Simulation summary

Q: What does r²SCAN give for AuSn<sub>4</sub> (I4<sub>1</sub>/a)?
A: The hyperbolic window width is 0.00 eV and the avg. Im ε<sub>inter</sub> for λ from 800 to 2500 nm is 77.

Task: estimate the r2SCAN+rVV10 result for PaHCl (R-3m).
Answer: saturation magnetisation μ_0M_s 0.21 T and spin polarisation P(E<sub>F</sub>) 65 %

Q: What does r2SCAN+rVV10 give for Rb<sub>4</sub>LiI<sub>5</sub> (R-3m)?
A: The computed minimum direct band gap with spin-orbit coupling is 4.00 eV.

Q: What does HSE06 give for MnN<sub>2</sub>F<sub>2</sub> (C2/m)?
A: The computed band gap is 5.0 eV.

Q: What does r2SCAN+rVV10 give for K<sub>2</sub>SnAsH (P2<sub>1</sub>/m)?
A: The electric field gradient V<sub>zz</sub> at H is 0.62 ×10²¹ V/m², the EFG asymmetry parameter η at the H site is 0.09, the magnitude of C<sub>Q</sub>(H) is 0.043 MHz and the highest nuclear quadrupole resonance frequency of hydrogen is 0.033 MHz.

Q: What does r²SCAN give for Y2PtAuGa4 (Amm2)?
A: The unscreened Drude ħω_p is 3.58 eV, the minimum principal-axis bare plasma energy ħω_p,min is 2.88 eV, the energy of the lowest-lying plasmon is 14.20 eV, the solar absorptance of an opaque sample is 45 %, the visible transmittance T<sub>vis</sub> at a film thickness of 10 nm is 21 % and the hyperbolic window width is 0.00 eV.

Q: What does r²SCAN give for Sr<sub>4</sub>Pt<sub>3</sub>Au (Pmm2)?
A: The elastic constant C<sub>11</sub> is 73.5 GPa, the elastic constant C<sub>12</sub> is 40.9 GPa, the elastic constant C<sub>13</sub> is 33.5 GPa, the elastic constant C<sub>22</sub> is 83.1 GPa, the elastic constant C<sub>23</sub> is 46.6 GPa and the elastic constant C<sub>33</sub> is 88.3 GPa.

Q: What does r²SCAN give for KO<sub>3</sub> (I4/mcm)?
A: The ⟨V<sub>Bader</sub>⟩(K) is 19.9 Å^3 and the ⟨V<sub>Bader</sub>⟩(O) is 15.2 Å^3.

Task: estimate the r2SCAN+U result for Sr<sub>3</sub>NiIr<sub>2</sub>O<sub>9</sub> (P-3m1).
Answer: Sr-4d N(E<sub>F</sub>) per eV per Sr atom 0.027, Ni-3d N(E<sub>F</sub>) per eV per Ni atom 0.037, Ir-5d N(E<sub>F</sub>) per eV per Ir atom 0.69 and O-2p N(E<sub>F</sub>) per eV per O atom 0.14

Task: estimate the r2SCAN+rVV10 result for C<sub>15</sub>H<sub>19</sub>AuClN<sub>3</sub>O (P-1).
Answer: formation energy per atom -0.1 eV per atom

Task: estimate the HSE06 result for Sr<sub>3</sub>Al<sub>2</sub>HfO<sub>8</sub> (P-3m1).
Answer: computed smallest direct band-gap energy E<sub>g</sub>,dir 5.31 eV, computed band gap with SOC 5.22 eV and computed minimum direct band gap with spin-orbit coupling 5.30 eV

Task: estimate the r2SCAN+rVV10 result for RaAg<sub>2</sub>SnS<sub>4</sub> (I222).
Answer: ⟨V<sub>Bader</sub>⟩(Ag) 22.1 Å^3, ⟨V<sub>Bader</sub>⟩(Ra) 30.1 Å^3, ⟨V<sub>Bader</sub>⟩(Sn) 17.4 Å^3 and ⟨V<sub>Bader</sub>⟩(S) 28.4 Å^3

Task: estimate the r²SCAN result for Pd<sub>3</sub>Ag (Pmm2).
Answer: hyperbolic window width 0.00 eV and avg. Im ε<sub>inter</sub> for λ from 800 to 2500 nm 40

Task: estimate the r2SCAN+rVV10 result for SnSeS (Pmn2<sub>1</sub>).
Answer: number of electrons in occupied 5s states per Sn atom 1.2, Sn 5s-band center vs. VBM (occupied states) -7.58 eV, number of electrons in occupied 5p states per Sn atom 2.0, number of electrons in occupied 4p states per Se atom 4.4, Se 4p-band center vs. VBM (occupied states) -1.91 eV and number of electrons in occupied 3p states per S atom 4.6

Q: What does r2SCAN+rVV10 give for K<sub>2</sub>MnS<sub>2</sub> (Ibam)?
A: The maximum spin moment within an atomic sphere is 4.03 μ_B.
When it is measured, the ordered moment is 2.279 μB (orthorhombic K2MnS2 type, single crystal, for Mn, 4 K, single-crystal neutron diffraction).

Task: estimate the r²SCAN result for Ba<sub>2</sub>Eu(AsO<sub>4</sub>)<sub>2</sub> (R-3m).
Answer: number of electrons in occupied 4s states per As atom 0.5, As 4s-band center vs. VBM (occupied states) -11.93 eV, number of electrons in occupied 4p states per As atom 1.2, As 4p-band center vs. VBM (occupied states) -8.56 eV, number of electrons in occupied 2p states per O atom 4.9 and O 2p-band center vs. VBM (occupied states) -6.26 eV